{"formula": "HfZrCoNi", "sg": "Amm2", "case": "biaxially strained by +2% in the (001) plane, cell otherwise fixed", "xc": "AM05", "theoretical E_g [eV]": 0.00}
{"formula": "Sr2OIBr", "sg": "Ima2", "case": "+0.75% biaxial strain in the (100) plane", "xc": "r²SCANh", "theoretical E_g [eV]": 4.71}
{"formula": "MgMn2Se2Te", "sg": "Imm2", "xc": "r2SCAN", "remark": "not the ground state", "conduction-band effective mass [m0]": 1.72}
{"formula": "Mg2HfZrN4", "sg": "P2/m", "case": "+2.4% equibiaxial strain in (010)", "xc": "HSE06", "theoretical E_g [eV]": 2.03}
{"formula": "NbTi3C2Si2", "sg": "Pmm2", "xc": "r²SCAN+SOC", "enthalpy of formation [eV per atom]": -0.34}
{"formula": "alpha-tin", "sg": "Fd-3m", "case": "at 0.5 gigapascals", "xc": "PET-OMAD-S (machine-learned potential)", "V/N [Å³ per atom]": 34.4, "measured": "Sn (Fd-3m) at ambient pressure: volume = 34.19 Å³/atom (diffraction)"}
{"formula": "Ba2Ca8ZnCd", "sg": "I4/mmm", "xc": "optB88-vdW", "DOS near E_F (about ±0.4 eV) [states/eV per atom]": 1.120, "Hill shear modulus [GPa]": 9.45, "Hill-averaged Young's modulus [GPa]": 24.10, "largest normal-mode wavenumber at the simulation cell's Brillouin-zone center [cm⁻¹]": 169.4, "Poisson's ratio (Hill)": 0.276, "aggregate compressional wave velocity V_P [km/s]": 3.348}
{"formula": "Pd3AuInSn", "sg": "P3m1", "xc": "r2SCAN", "ρλ along the c-axis [10⁻¹⁶ Ω m²]": 10.90}
{"formula": "Ba3CaIr2Ag2N2", "sg": "Fmmm", "xc": "HSE06", "enthalpy of formation [eV per atom]": -0.45}
{"formula": "Zr2P2O", "sg": "C2/m", "case": "-2% equibiaxial strain in (100)", "xc": "HSE06", "V/N [Å³ per atom]": 18.2}
{"formula": "Ti2CuAl5", "sg": "P4/mmm", "xc": "PET-OMAD-S (machine-learned potential)", "elastic stiffness coefficient c44 [GPa]": 75.16, "Poisson's ratio (Hill)": 0.236, "aggregate compressional wave velocity V_P [km/s]": 6.907, "transverse acoustic velocity v_T in polycrystalline form [km/s]": 4.060, "Debye temperature (elastic) [K]": 539.5}
{"formula": "chalcopyrite CuBSe2", "case": "biaxially strained by +1.5% in the (001) plane, cell otherwise fixed", "xc": "PBEsol", "frequency of the lowest Γ-point optical mode (negative values denote imaginary frequencies) [cm⁻¹]": 74.37, "mean clamped-ion dielectric constant": 9.985, "isotropically averaged refractive index n(λ → ∞)": 3.160}